SrZn2Si2 (Imm2) by DFT (PBE) -> frequency of the lowest Γ-point optical mode (negative values denote imaginary frequencies) 54.70 cm-1
SrPdPtAs2 (Cmme), silver substitutional on platinum, 1 out of 6 by DFT (PBEsol) -> energy of substitution 1.10 eV
alpha-quartz silicon(IV) oxide(0001) surface (P3221), 10.9 Å thick by PW91 (remark: doubtful: it includes the strain energy of another functional's geometry) -> surface energy per unit area 2.22 J m-2; vs observed: SiO2 (quartz, P3121): mean surface energy 0.78 J/m² (powder)
CaCuP (P63/mmc) by r2SCAN meta-GGA -> a-axis lattice constant 4.010 Å, lattice constant c 7.894 Å; vs observed: a = 4.055 Å (X-ray diffraction)
CoAuIn2Al2 (R-3m) by PET-OMat-S (machine-learned potential) -> frequency of the lowest Γ-point optical mode (negative values denote imaginary frequencies) 77.61 cm-1
calcium magnesium silicide (CaMgSi), slab cut parallel to the (11-20) plane, ~9 Å thick, indexed on the ordered crystal's axes by DFT (PBEsol) -> a-axis lattice constant 3.777 Å, unit cell dimension b 7.922 Å, ⟨dNN⟩ 2.786 Å, thickness between the outermost atoms 7.780 Å
NaSn5 (P-421m), In substituting for Na, 1 in 4 by r2SCAN meta-GGA -> energy of substitution 0.99 eV
fcc iridium(001) surface, 9.7 Å thick by DFT (PBE) -> work function φ 5.58 eV; vs observed: work function 5.67 eV (fcc, single crystal, (001) face)
InGa2Al3N6 (P3m1), Pb substituting for Al (site 1 of 3), 1 in 9 by PW91 (remark: doubtful: it includes the strain energy of another functional's geometry) -> energy of substitution 5.82 eV
Sn2GeC (P-4m2) by PET-OMAD-S (machine-learned potential) -> highest zone-center phonon frequency of the computed cell 488.2 cm-1, mixing energy relative to SnGe and SnC in the F-43m structure 192.3 meV atom⁻¹
Ga3AlIn2N6(10-10) surface (P31m), 9.9 Å thick by DFT (PBEsol) -> theoretical E_gap 1.22 eV
Au4Ag (C2/m), (001) surface, 6.1 Å film by PBE+D3 (remark: doubtful: it includes the strain energy of another functional's geometry) -> surface energy per unit area 1.53 J m-2
titanium disilicide (TiSi2), slab cut parallel to the (001) plane, thickness ≈ 7 Å, Al substituted for the outermost Si by DFT (PBEsol) -> DOS within ~0.2 eV of EF 0.835 states/eV per atom
HfTa2C3 (Immm), (001) surface, 19.2 Å film by DFT (PBE) -> work function φ 4.19 eV
Nb3S4 (P63/m) by DFT (PBEsol) -> cell volume per atom 18.8 Å³/atom
HfS3, sheet by vdW-DF2 -> valence band maximum below the vacuum level 6.21 eV
HfTi2VO8 (P-1) by DFT (PBEsol) -> total magnetic moment per atom 0.08 μB per atom
ZrTiO4 (P21212) by LAK -> theoretical lowest direct bandgap 3.198 eV; vs observed: ZrTiO4 (alloy, Pbcn): band gap 3.65 eV (diffuse reflectance at room temperature)
ZrTiSi4 (Pm) by r2SCAN meta-GGA -> DOS within ~0.4 eV of EF 0.245 states/eV per atom
CoNiB (Ima2), manganese substitutional on cobalt, 12.5% Mn-doped by r2SCAN meta-GGA -> DOS within ~0.4 eV of EF 0.670 states/eV per atom, spin polarisation of the electronic states near the Fermi level -50.58 %, total magnetization of the cell 14.57 μ_B, max. atomic spin moment ms 3.071 μ_B
Ga6P5As (P3m1), germanium substitutional on phosphorus (site 5 of 5), 5% Ge-doped by DFT-LDA (remark: doubtful) -> total magnetization of the cell 0.002 μ_B, max. atomic spin moment ms 0.000 μ_B
LiBSe2(11-20) surface (P3m1), 7.0 Å thick by PBE+D3(BJ) -> EA 3.42 eV
iron orthotantalate (FeTaO4) (Cmcm) by HSE06 hybrid DFT -> max. atomic spin moment ms 4.255 μ_B; vs observed: FeTaO4 (P42/mnm): ordered moment 2.96 μB (for Fe, 77 K)
In5GaTe2Se4 (Cm), two-dimensional (2D) nanosheet, 2-layer-thick film by r2SCAN+rVV10 (remark: doubtful) -> EA 4.63 eV
Y2TaNbO8 (P2) by DFT (PBEsol) -> bulk modulus B0 160 GPa
MnP, (100) film, about 10 Å thick, with As for the outermost P by r2SCAN meta-GGA -> theoretical E_gap 0.00 eV
InBi (P4/nmm), (100) surface, 9.7 Å film by DFT (PBEsol) -> ⟨dNN⟩ 3.097 Å, slab thickness d between the centres of the outermost atoms 7.186 Å, minimum nearest-neighbour distance 3.092 Å
Sb4Se3Te3 (P-1), lead substitutional on antimony (site 1 of 2), 1 out of 12 by DFT-LDA (remark: doubtful: it includes the strain energy of another functional's geometry) -> energy of substitution -0.28 eV
HfSnO4 (P21/c), (010) surface, 9.6 Å film by HSE06@PBE -> EA 5.01 eV
In2AlSb2As(11-20) surface (P3m1), 8.9 Å thick by DFT (PBE) -> EA 3.73 eV
BaCo2As2(101) surface (I4/mmm), 11.0 Å thick by DFT (PBE) (remark: doubtful: it includes the strain energy of another functional's geometry) -> surface energy per unit area 0.85 J m-2
Rh3Co4Ru5 (C2) by SevenNet-0 (machine-learned potential) -> cell volume per atom 13.1 Å³/atom